Calculated properties

We ran DFT-r2SCAN on rhombohedral Cu₃VSeS₃ (R3m) (biaxially strained by +1.5% in the (0001) plane) and found that its lattice constant a is 7.866 Å, its lattice constant c is 9.108 Å, its density is 4.254 g/cm³, its mean distance to the nearest neighbour is 2.247 Å, its shortest distance from Cu to its first shell of neighbours is 2.272 Å and its longest distance from Cu to its first shell of neighbours is 2.752 Å.

We ran SevenNet-0 (machine-learned potential) on trigonal In₂GaSbAs₂ (P3m1) (+1.6% [0001] uniaxial strain) and found that its volume is 30 Å³ per atom.

We ran DFT-r2SCAN on Ba2ScNbO6 (P4/mmm) (+0.5% uniaxial strain along [110]) and found that its mean transverse strain is -0.122 %.

We ran DFT-r2SCAN on Sr2OCl2 (Cmmm) and found that its computed band gap is 3.9 eV.

We ran PBE+D3(BJ) on NbWS2Se2 (P-6m2) (+1% biaxial strain in the (0001) plane) and found that its lattice constant a is 3.323 Å, its lattice constant c is 12.23 Å, its density is 7.079 g/cm³, its mean distance to the nearest neighbour is 2.507 Å, its shortest distance from Nb to its first shell of neighbours is 2.471 Å and its longest distance from Nb to its first shell of neighbours is 2.471 Å.

We ran DFT-PBEsol on tetragonal WCrO₆ (P4/mmm) (lattice parameters set to WMoO₆ values) (remark: doubtful) and found that its density of states within about 0.2 eV of the Fermi level is 0.483 states/eV per atom.

We ran MACE-MPA-0 (machine-learned potential) on monoclinic ZnGeSi₂O₇ (C2) (lattice parameters set to ZnSnSi₂O₇ values) (remark: without LO-TO splitting) and found that its top optical phonon is 1019 cm⁻¹.

When monoclinic SiGeN₂O (P2₁) is calculated with DFT-r2SCAN, the computed smallest direct gap is 4.451 eV.

We ran DFT-PBE on orthorhombic TiSn₃O₈ (C222) and found that its volume is 14 Å³ per atom.

We ran WC on trigonal AuBSe₂ (P3m1) (-4.5% (0001) biaxial strain, out-of-plane dimension fixed) (remark: doubtful) and found that its mean Fermi velocity is 10.49 10⁵ m/s.

When NaLaTi2O6 (I-42m) (+1.2% biaxial strain in the (100) plane) is calculated with SevenNet-l3i5+D3(BJ) (machine-learned potential), the volume is 12 Å³ per atom.

We ran rigid-ion Morse (force field) on rhombohedral MgNiFe₄O₈ (R3m) (biaxially strained by -1.6% in the (0001) plane) (remark: not the ground state) and found that its volume is 10 Å³ per atom.

When rhombohedral In₂Ga₃Sb₅ (R3m) is calculated with DFT-r2SCAN, the density of states within about 0.2 eV of the Fermi level is 0.022 states/eV per atom.

We ran DFT-PBE on Li6In5Sn (P3m1) and found that its energy of formation is -0.2 eV per atom.

We ran PET-OMAD-S (machine-learned potential) on a sheet of As₄Se₃S₃ (+2% uniaxial strain along the shortest lattice vector, other dimensions fixed) (remark: doubtful: it relaxed to a cell whose proportions differ from the given one's by over 8%) and found that its energy relative to the unstrained cell is 0.703 meV/atom and its uniaxial stress, positive in tension is 0.226 N/m.

When 4H-Ag (biaxially strained by +1.2% in the (0001) plane) is calculated with DFT-PBEsol, the lattice constant a is 2.906 Å, the lattice constant c is 9.243 Å, the density is 10.60 g/cm³, the mean distance to the nearest neighbour is 2.856 Å, the shortest distance from Ag to its first shell of neighbours is 2.856 Å and the longest distance from Ag to its first shell of neighbours is 2.906 Å. As measured, unstrained Ag (Fm-3m) has a density of 10.5 g/cm³ (bulk). As measured, unstrained Ag (P63/mmc) has a = 2.886, c = 10 Å (diffraction).